DFT results

Crystal & Symmetry & Method & Remark & Result & observed \\
\hline
delafossite AgLuO$_2$ & - & hybrid DFT (HSE06) & - & formation energy from the elements -2.34 eV atom⁻¹ & - \\
rhombohedral BaBiO$_3$ & - & r2SCAN+rVV10 & - & ρ 7.99 g/cm^3; atomisation energy per atom 4.73 eV atom⁻¹ & BaBiO3 (orthorhombic): density = 7.88 g/cm³ \\
HfTaTeI$_7$ & P-1 & r2SCAN+D4 & - & net magnetic moment μ 0.00 Bohr magnetons per atom & - \\
Pa$_5$U$_2$N$_{12}$ & P-1 & DFT (PBE) & - & net magnetic moment μ 0.05 Bohr magnetons per atom & - \\
MgSn2F6 & P-1 & DFT (r2SCAN) & - & compression modulus 14 GPa & - \\
Rb$_2$NpO$_4$ & I4/mmm & DFT (r2SCAN) & - & ρ 6.02 g/cm^3; formation energy ΔE$_{cp}$ relative to the most competing phases -130 meV per atom; atomisation energy per atom 5.17 eV atom⁻¹ & - \\
β-Cu$_2$HgI$_4$ & - & HSE06+D3 & - & mean atomic volume 31.0 Å3/atom & volume = 32.45 Å³/atom (diffraction) \\
BiO$_2$ & C2/c & DFT-LDA & - & ρ 9.67 g/cm^3 & - \\
SrAsCl & Pnma & DFT (PBE) & - & ρ 4.01 g/cm^3; formation energy ΔE$_{cp}$ relative to the most competing phases 62 meV per atom; atomisation energy per atom 3.60 eV atom⁻¹ & - \\
Li$_2$ZnSi & P6$_3$/mmc & DFT (PBE) & - & compression modulus 47 GPa & - \\
Ge$_3$As$_2$Te$_3$ & R3m & r2SCAN+D4 & - & ρ 5.86 g/cm^3; density of states at the Fermi level 0.07 per eV per atom & - \\
Na2NiFe2O5 & P21/m & r2SCAN+U & the magnetic order is undecided & maximum on-site magnetic moment 4.02 μB; volume magnetization μ$_{0M}$ 0.23 T; magnetic energy difference ΔE = E$_{other}$ − E$_{FM}$ (lowest-energy other order) -42 meV per magnetic atom & - \\
La$_2$ScAlO$_6$ & R32 & DFT (r2SCAN) & - & net magnetic moment μ 0.00 Bohr magnetons per atom & - \\
HfTiN$_2$Cl$_2$ & P2/m & hybrid DFT (HSE06) & - & theoretical energy band gap 2.10 eV & - \\
beta-SrGe(PO$_4$)$_2$ & - & DFT (r2SCAN) & - & theoretical minimum direct energy gap 5.45 eV & - \\
Na$_4$SiS$_4$ & P-42$_1$c & r2SCAN+rVV10 & - & formation energy from the elements -1.26 eV atom⁻¹ & - \\
ZrTe$_2$I$_2$ & Cm & r2SCAN+D4 & - & formation energy from the elements -0.78 eV atom⁻¹ & - \\
CaMg(CO$_3$)$_2$ & R32 & DFT (r2SCAN) & - & ρ 2.81 g/cm^3; formation energy ΔE$_{cp}$ relative to the most competing phases 45 meV per atom; atomisation energy per atom 5.89 eV atom⁻¹ & CaMg(CO3)2 (dolomite, R-3): density = 2.86 g/cm³ (298 K, specific gravity) \\
Cs$_3$InAs$_2$ & Ibam & r2SCAN+rVV10 & - & net magnetic moment μ 0.00 Bohr magnetons per atom & - \\
PbPdCl$_6$ & R-3m & r2SCAN+rVV10 & - & net magnetic moment μ 0.00 Bohr magnetons per atom & - \\
BiPtTeCl & Pca2$_1$ & r2SCAN+rVV10 & - & formation energy from the elements -0.51 eV atom⁻¹ & - \\
InBF$_4$ & Pnma & hybrid DFT (HSE06) & - & theoretical energy band gap 5.36 eV & - \\
MnWCl$_5$ & C222$_1$ & r2SCAN+U+rVV10 & - & mean atomic volume 24.7 Å3/atom & - \\
Mg(BF$_4$)Br & P4$_2$/ncm & DFT (r2SCAN) & - & mean atomic volume 15.7 Å3/atom & - \\
BiZnO2Br & P4mm & PBEsol, harmonic & - & lowest zone-centre optic phonon wavenumber calculated with PBEsol (negative when imaginary) 75 1/cm; highest zone-centre vibrational frequency in PBEsol neglecting LO–TO splitting 473 1/cm; lowest cell-doubling zone-boundary phonon frequency from PBEsol (imaginary frequencies given as negative) 23 1/cm; most negative imaginary-mode wavenumber calculated with the PBEsol functional (0 if none) 0 1/cm; highest phonon frequency calculated with PBEsol 542 1/cm; PBEsol mean phonon frequency ⟨ω⟩ 228 1/cm & - \\
Ca2PbCl6 & P-6 & a fit to the RPA's screening (on r2SCAN's bands) & - & inverse screening length μ 1.31 Å⁻¹ & - \\
NaMgBi & Pnma & DFT (PBE) & - & ρ 4.94 g/cm^3; formation energy ΔE$_{cp}$ relative to the most competing phases 13 meV per atom; atomisation energy per atom 2.10 eV atom⁻¹; density of states at the Fermi level 0.00 per eV per atom & - \\
NiMoO$_4$ & C2/m & r2SCAN+U & - & formation energy from the elements -1.74 eV atom⁻¹ & formation enthalpy = -251.3 kcal/mol, or -1.816 eV/atom (298 K) \\
Ba$_9$Pd & Immm & DFT (r2SCAN) & - & ρ 3.75 g/cm^3; atomisation energy per atom 2.31 eV atom⁻¹; density of states at the Fermi level 0.88 per eV per atom & - \\
Ca$_2$SiB$_7$ & Pmc2$_1$ & DFT (r2SCAN) & - & mean atomic volume 11.6 Å3/atom & - \\
RbAlF$_4$ & P4/mmm & AFQMC on the volume (against r2SCAN+rVV10) & - & ΔV/V (AFQMC − DFT) 2.1 % & - \\
Nowotny–Juza LiZnP & - & HSEsol & - & mean atomic volume 15.3 Å3/atom & volume = 16.08 Å³/atom (diffraction) \\